First-principles data

Q: What does PET-MAD-S 1.6 (machine-learned potential) give for ordered Ge0.375Si0.625 [P3m1, #156] (-0.5% (0001) biaxial strain) (remark: without LO-TO splitting)?
A: The highest zone-center phonon frequency is 490 cm-1.

Task: estimate the PET-OMat-S (machine-learned potential) result for IrIn [Pm-3m] (remark: without LO-TO splitting).
Answer: highest zone-center phonon frequency 153 cm-1

Q: What does PBE give for hcp silver (remark: without LO-TO splitting)?
A: The highest zone-center phonon frequency is 158 cm-1.

Task: estimate the PET-OMat-S (machine-learned potential) result for ordered Ta0.5Nb0.5P [Cm, #8] (remark: without LO-TO splitting).
Answer: highest zone-center phonon frequency 407 cm-1

Q: What does PET-OMat-S (machine-learned potential) give for Fe2Co2Pd3Ni [P2/m, #10] (remark: without LO-TO splitting)?
A: The highest zone-center phonon frequency is 267 cm-1.

Q: What does PBEsol give for β-silicon carbide (uniaxial strain ∥ [110]: +3%) (remark: without LO-TO splitting)?
A: The highest zone-center phonon frequency is 787 cm-1.
Experiment gives unstrained SiC (3C (zinc blende), F-43m) a highest zone-centre phonon of 797.5 cm⁻¹ (292 K, FTIR reflectance).

Task: estimate the r2SCAN+D3(BJ) result for CdI2-type titanium ditelluride (-1.6% (0001) biaxial strain) (remark: without LO-TO splitting).
Answer: highest zone-center phonon frequency 282 cm-1

Task: estimate the PBE result for antifluorite lithium sulfide [Fm-3m, #225] (+2.4% (110) biaxial strain) (remark: without LO-TO splitting).
Answer: highest zone-center phonon frequency 369 cm-1
Measurements on unstrained Li2S (Fm-3m) find a highest zone-centre phonon of 373 cm⁻¹ (powder, Raman spectroscopy).

Q: What does PBE give for θ-TaN [P-6m2] (-0.5% biaxial strain in the (0001) plane) (remark: without LO-TO splitting)?
A: The highest zone-center phonon frequency is 537 cm-1.

Q: What does PBE give for KLiTa2O6 [Pmm2, #25] (remark: without LO-TO splitting)?
A: The highest zone-center phonon frequency is 833 cm-1.

Task: estimate the PBE result for GaAl2AsSb2 [P3m1] (remark: without LO-TO splitting).
Answer: highest zone-center phonon frequency 340 cm-1

Q: What does PBEsol give for cubic perovskite potassium tin iodide [Pm-3m, #221] (external pressure of 2 GPa) (remark: doubtful: the k-mesh, or the interpolation on it, may be too coarse; without LO-TO splitting)?
A: The highest zone-center phonon frequency is 106 cm-1.

Q: What does Stillinger-Weber (force field) give for Cd5ZnS3Se3 [P3m1, #156] (remark: without LO-TO splitting)?
A: The highest zone-center phonon frequency is 418 cm-1.

Q: What does PET-OMat-S (machine-learned potential) give for Ga4PAs2Sb [Pmm2] (remark: without LO-TO splitting)?
A: The highest zone-center phonon frequency is 332 cm-1.

Task: estimate the PBEsol result for zinc-blende AlAs [F-43m] (at 3 GPa) (remark: without LO-TO splitting).
Answer: highest zone-center phonon frequency 369 cm-1
When AlAs (zinc blende, F-43m) at ambient pressure is measured, the highest zone-centre phonon is 363 cm⁻¹ (Raman).

Q: What does CHGNet 0.3.0 (machine-learned potential) give for Cs2NiAuF6 [Fm-3m] (remark: without LO-TO splitting)?
A: The highest zone-center phonon frequency is 450 cm-1.

Q: What does MACE-MPA-0 (machine-learned potential) give for Li3Cl2Br [P-6m2, #187] (remark: without LO-TO splitting)?
A: The highest zone-center phonon frequency is 408 cm-1.

Task: estimate the LDA result for ZnP4 [P21/c] (remark: without LO-TO splitting).
Answer: highest zone-center phonon frequency 478 cm-1

Task: estimate the GFN1-xTB (tight binding) result for ordered Sn0.375Si0.625 [P-43m, #215] (uniaxial strain ∥ [111]: -1.2%) (remark: without LO-TO splitting).
Answer: highest zone-center phonon frequency 446 cm-1

Task: estimate the PBE result for WTiO4 [Cmmm] (remark: without LO-TO splitting).
Answer: highest zone-center phonon frequency 661 cm-1

Q: What does MACE-MPA-0 (machine-learned potential) give for CoAgNi2Ge4 [Pm, #6] (remark: without LO-TO splitting)?
A: The highest zone-center phonon frequency is 256 cm-1.

Q: What does PBEsol give for AuCu3-type YIn3 [Pm-3m, #221] (remark: without LO-TO splitting)?
A: The highest zone-center phonon frequency is 166 cm-1.

Q: What does PET-OMAD-S (machine-learned potential) give for GeSi2 [Imm2] (at 1 GPa) (remark: without LO-TO splitting)?
A: The highest zone-center phonon frequency is 483 cm-1.

Task: estimate the PBE result for wurtzite ZnTe [P63mc] (-3% uniaxial strain along [0001], other dimensions held) (remark: without LO-TO splitting).
Answer: highest zone-center phonon frequency 185 cm-1
Experiment gives unstrained ZnTe (zinc blende, F-43m) a highest zone-centre phonon of 177 cm⁻¹ (single crystal, 300 K, off-resonance Raman).

Q: What does PBEsol give for CsCl-type PtMn (external pressure of 10 GPa) (remark: without LO-TO splitting)?
A: The highest zone-center phonon frequency is 232 cm-1.

Q: What does PBEsol give for WCo2 [Fd-3m, #227] (remark: without LO-TO splitting)?
A: The highest zone-center phonon frequency is 431 cm-1.

Q: What does SevenNet-0 (machine-learned potential) give for Sc3MnBC3 [Cm, #8] (remark: without LO-TO splitting)?
A: The highest zone-center phonon frequency is 1022 cm-1.

Q: What does PBE+D3(BJ) give for HfPt3S8 [C2/m, #12] (remark: without LO-TO splitting)?
A: The highest zone-center phonon frequency is 341 cm-1.

Q: What does r²SCAN give for cubic rubidium sulfide (remark: without LO-TO splitting)?
A: The highest zone-center phonon frequency is 148 cm-1.

Task: estimate the PBEsol result for ordered ZnS0.5Se0.5 [Pmn2_1, #31] (remark: without LO-TO splitting).
Answer: highest zone-center phonon frequency 320 cm-1

Q: What does r2SCAN+D3(BJ) give for beta-germanium nitride (remark: without LO-TO splitting)?
A: The highest zone-center phonon frequency is 925 cm-1.
Experimentally, Ge3N4 (Fd-3m) has a highest zone-centre phonon of 854 cm⁻¹ (polycrystal, Raman).

Task: estimate the PET-MAD-S 1.6 (machine-learned potential) result for Rb2CaH4 [I4/mmm, #139] ((110) biaxial strain, ε∥ = -3%, ε⊥ = 0) (remark: without LO-TO splitting).
Answer: highest zone-center phonon frequency 1248 cm-1